formula; space group; case; method; remark; net magnetic moment [μB/atom]; expt.
Fe3NPd; #221; -; rVV10; -; 1.63; -
AlCoNiRh; #47; -; DFT (LDA); -; 0.37; -
MnNi4Pt; #65; +1.5% uniaxial strain along [100], other dimensions held; HSE12s; -; 1.44; -
hexagonal FeGe; -; -; PBEsol+SOC; -; 0.69; FeGe (cubic B20, P213): saturation moment per atom 0.5 μB
In2MnMgF6; Fm-3m; -; DFT-r2SCAN; -; 0.50; -
EuScZn4; #47; -; DFT-PBEsol; -; 1.16; -
Gd5In; #123; -; DFT-PBEsol; -; 6.17; -
P2SeVY4; #10; -; BEEF-vdW; -; 0.49; -
Ni8Sn; #139; +3% biaxial strain in the (001) plane, other dimensions held; DFT-r2SCAN; -; 0.49; -
FePd; I41/amd; +1% biaxial strain in the (001) plane; r2SCAN+SOC; -; 1.75; unstrained FePd (alloy, Fm-3m): saturation moment per atom 1.685 μB (magnetic induction)
Ca3Fe2O5; Immm; -; DFT-PBEsol; doubtful: two programs disagree under PBEsol; 0.48; -
As2BaCrNi; #119; at 12 GPa; optPBE-vdW; -; 0.38; -